- CoGeV (P-43m, No. 215): DFT (LDA) DOS near E_F (about ±0.4 eV) 0.562 states/eV per atom
- MoS4Se4Ti3 (P3m1, No. 156): SCAN+rVV10 (remark: doubtful: it includes the strain energy of another functional's geometry) formation energy from the elements -1.2 eV/atom
- Bi2CuNaO2Se2 (P-4m2, No. 115): DFT (r2SCAN) (remark: doubtful) directional harmonic mean hole mass ⟨1/m_h*⟩⁻¹ 0.843 m0
- AlGaIn5N7 (R3m, No. 160), uniaxial strain ε = -0.5% along [0001]: PET-MAD-S 1.6 (machine-learned potential) mean atomic volume 11 Å³ per atom
- NbMoN2 (R-3m), at 9 GPa: optB88-vdW DOS near E_F (about ±0.2 eV) 0.675 states/eV per atom, Fermi velocity averaged over the Fermi surface 5.177 10⁵ m/s
- CaO4Sc2 (Pnma, No. 62): hybrid DFT (HSE06) calculated bandgap energy 5.2 eV
- CH7P7O4 (Pc, No. 7), at p = 3 GPa: r2SCAN+D3(BJ) mean atomic volume 12 Å³ per atom
- Cu7Pd2Sn3 (P3m1, No. 156): DFT (r2SCAN) (remark: doubtful: it includes the strain energy of another functional's geometry) formation energy from the elements -0.1 eV/atom
- La3Sn2Zn2 (Immm, No. 71): MACE-MPA-0 (machine-learned potential) incompressibility 51 GPa
- Fe2Sb3 (R-3c), -1.5% biaxial strain in the (0001) plane: PBEsol+SOC net magnetic moment μ 0.2 Bohr magnetons per atom
- O6Sb2W (C2/m, No. 12): PET-OMat-S (machine-learned potential) (remark: without LO-TO splitting) highest-frequency Γ mode without LO–TO splitting 883 cm⁻¹; vs experiment: O6Sb2W (P-1): highest zone-centre phonon 884 cm⁻¹ (nanostructure, 295 K, Raman)
- bcc Sb, at p = 2 GPa: GW (G₀W₀@PBE) DOS near E_F (about ±0.2 eV) 0.589 states/eV per atom, Fermi velocity averaged over the Fermi surface 14.96 10⁵ m/s
- CoPt6In (P4/mmm), +0.5% biaxial strain in the (001) plane: MACE-MPA-0 (machine-learned potential) (remark: not the ground state) strain energy per atom 0.500 meV atom⁻¹, average in-plane normal stress (+ tensile, − compressive) 1.010 GPa
- C6N12O16 (P21/c): HSE06+D3 mean atomic volume 12 Å³ per atom; vs experiment: volume 12.14 Å³/atom (298 K, diffraction)
- Ba3CaHf2O8 (P-3m1, No. 164): hybrid DFT (HSE06) a-axis lattice constant 6.145 Å, unit cell dimension c 7.690 Å, ρ_calc 6.187 g/cm^3, average nearest-neighbour interatomic distance 2.093 Å
- Au6BiPb (Pmm2, No. 25): LDA (VWN) DOS near E_F (about ±0.2 eV) 0.314 states/eV per atom
- Ag4CuNiSn2 (Pm, No. 6): LAK calculated bandgap energy 0.0 eV
- HCl (Pnma), at 6 GPa: rev-vdW-DF2 directional harmonic mean hole mass ⟨1/m_h*⟩⁻¹ 0.979 m0
- Ta3W3Mo2 (Immm): PET-OMat-S (machine-learned potential) formation energy from the elements -0.1 eV/atom
- Ag4Al5Cu (P4/mmm, No. 123): DFT (PBEsol) mean atomic volume 16 Å³ per atom
- Lu2SSe2 (C2/m, No. 12), C2/m ordering: DFT (r2SCAN) electron band mass 0.38 m0
- Al4AsNP2 (Pmm2, No. 25): AM05 calculated minimum vertical band gap 0.794 eV
- Ta3VN5 (Cm): DFT (PBEsol) DOS near E_F (about ±0.2 eV) 0.301 states/eV per atom
- GaMgNiO4 (Imma, No. 74): DFT (r2SCAN) a-axis lattice constant 5.830 Å, unit cell dimension b 5.905 Å, unit cell dimension c 8.023 Å, ρ_calc 5.212 g/cm^3, average nearest-neighbour interatomic distance 1.894 Å, shortest Mg–neighbor distance in the first coordination shell 2.025 Å